[PBEsol+DMFT] FeB-type TiSi (space group Pnma): largest lasting moment of a d shell in the paramagnet = 0.034 μB, largest instantaneous moment of a d shell = 1.639 μB, mass enhancement of the quasiparticles = 1.139
[HSE12] rhombohedral Ba2SrMn2O8 (space group R-3m), +0.75% isotropic strain within the (0001) plane: theoretical band gap = 4.0 eV
[MACE-MPA-0 (machine-learned potential)] rhombohedral Ga4PAs2Sb (space group R3m): energy of formation = -0.3 eV/atom
[PET-OMat-S (machine-learned potential)] tetragonal NaIn3As2Te2 (space group P-4m2): lowest optical phonon at the zone centre (negative if imaginary) = 26.13 cm⁻¹
[DFT-PBEsol] hexagonal Zr4C2TeSe (space group P-6m2) (remark: without LO-TO splitting): top optical phonon = 548 cm-1
[PET-OMAD-S (machine-learned potential)] C49 hafnium disilicide (remark: without LO-TO splitting): top optical phonon = 438 cm-1
[DFT-HSE06] orthorhombic V2BC (space group Amm2) (remark: without LO-TO splitting): top optical phonon = 682 cm-1
[DFT-r2SCAN] YZrPt4Al2 (space group P-6m2): resistivity from phonons at 300 K (in the basal plane) = 17.80 μΩ cm, resistivity from phonons at 300 K (along c) = 47.72 μΩ cm, electron-phonon coupling constant λ = 0.359, electrons' mean free path at 300 K = 7.371 nm
[HSE12] tetragonal MgBeSi2P4 (space group I-4): mean electron mass = 0.35 m_e
[Stillinger-Weber (force field)] hawleyite (cadmium(II) sulfide), +2.4% [111] uniaxial strain: energy relative to the unstrained cell = 4.882 meV/atom, uniaxial stress, positive in tension = 2.622 GPa
[DFT-r2SCAN] cubic barium difluoride (space group Fm-3m): lattice constant a = 6.187 Å, density = 4.918 g/cm³, mean distance to the nearest neighbour = 2.679 Å, shortest distance from Ba to its first shell of neighbours = 2.679 Å, longest distance from Ba to its first shell of neighbours = 2.679 Å; vs lab value: a = 6.2 Å, density 4.89 g/cm³ (undoped)
[HSE06+D3] monoclinic HfS3 (hafnium trisulphide) (space group P21/m): lattice constant a = 5.079 Å, lattice constant b = 3.577 Å, lattice constant c = 9.121 Å, density = 5.545 g/cm³, mean distance to the nearest neighbour = 2.313 Å, β of the conventional cell = 96.86 °; vs lab value: a = 5.114, b = 3.608, c = 8.974 Å (monoclinic ZrSe3-type, powder XRD, on the paper's own axes), density 5.7 g/cm³
[vdW-DF3-opt2] CsRbMg2P2 (space group P4mm): volume = 27 Å³/atom
[PET-OMAD-S (machine-learned potential)] orthorhombic NbMo (space group Cmmm): bulk modulus = 202 GPa
[PET-OMAD-S (machine-learned potential)] tetragonal Ti4Pt4GeSi3 (space group I-42m): volume = 17 Å³/atom
[DFT-r2SCAN] cubic BTaO4 (space group F-43m): mean electron mass = 0.66 m_e